Simulation summary

crystal & symmetry & functional & remark & result & experiment \\
\hline
Na2InAlSe2S2 & C2 & MN12-SX & - & calculated electronic band gap 3.09 eV & - \\
ZrTa2Ti3 & P4/mmm & r2SCAN & - & N(E) within ~0.2 eV of E$_{F}$ 1.545 states/eV per atom; direction-averaged Drude plasma frequency 4.444 eV; Drude ħω_p (ab-plane component) 4.693 eV; Drude plasma energy ħω_p along the c axis 3.898 eV; (ρλ)_avg over directions 7.886 10⁻¹⁶ Ω m²; in-plane ρλ product 6.968 10⁻¹⁶ Ω m² & - \\
PbS2 & P63mc & HSE06+D3(BJ) & - & calculated minimum vertical band gap 1.016 eV & - \\
ordered CsSnBr$_{0.25}$Cl$_{2.75}$ & #6 & HSE06 & doubtful: the cell and its end members may not have kept one structure & mixing enthalpy with respect to Pnma CsSnBr$_{3}$ and Pnma CsSnCl$_{3}$ -0.705 meV per atom & - \\
Mn2 Ni3 Y1 & #191 & r2SCAN & - & total magnetic moment per atom 1.44 Bohr magnetons per atom & - \\
Ca1 O2 Zn1 & #115 & r2SCAN & - & effective mass of electrons 0.29 m_0 & - \\
WC2 & R-3m & r2SCAN & without LO-TO splitting & maximum zone-center phonon frequency (no LO-TO splitting) 885 cm⁻¹ & - \\
Co1 Fe2 & #65 & MACE-MPA-0 (machine-learned potential) & - & formation energy from the elements -0.04 eV per atom & - \\
Nb1 Ru1 & #65 & HSE06 & - & volume per atom 15.6 Å^3/atom & Nb1 Ru1 (P4/mmm): volume = 15.88 Å³/atom (diffraction) \\
RhNi4Al5 & P4/mmm & LAK & - & volume per atom 12.4 Å^3/atom & - \\
Li2SrTiO4 & I-42m & MACE-MPA-0 (machine-learned potential) & - & volume per atom 12.5 Å^3/atom & - \\
MgNbCo2 & P4/mmm & r2SCAN & doubtful & mean magnitude of the group velocity on the Fermi surface 3.524 10⁵ m/s & - \\
VCoSi & P63mc & r2SCAN & - & formation energy from the elements -0.47 eV per atom & - \\
Ca2CdI2Br4 & C2/m & SevenNet-l3i5+D3(BJ) (machine-learned potential) & - & isotropic shear modulus μ (Hill approximation) 7.01 GPa; Hill-averaged Young's modulus 18.11 GPa; highest zone-center phonon frequency of the computed cell 218.4 cm⁻¹; mixing enthalpy with respect to C2/m Ca$_{2}$CdI$_{6}$ and C2/m Ca$_{2}$CdBr$_{6}$ 7.522 meV per atom; Hill-averaged Poisson ratio 0.292 & - \\
ordered Si$_{0.5}$Ge$_{0.5}$ & #187 & GFN1-xTB (tight binding) & - & volume per atom 23.2 Å^3/atom & - \\
ordered BiTa$_{0.5}$Nb$_{0.5}$O$_{4}$ & #3 & HSE06 & doubtful: it includes the strain energy of another functional's geometry & mixing enthalpy with respect to P2/c BiNbO$_{4}$ and P2/c BiTaO$_{4}$ 0.466 meV per atom & - \\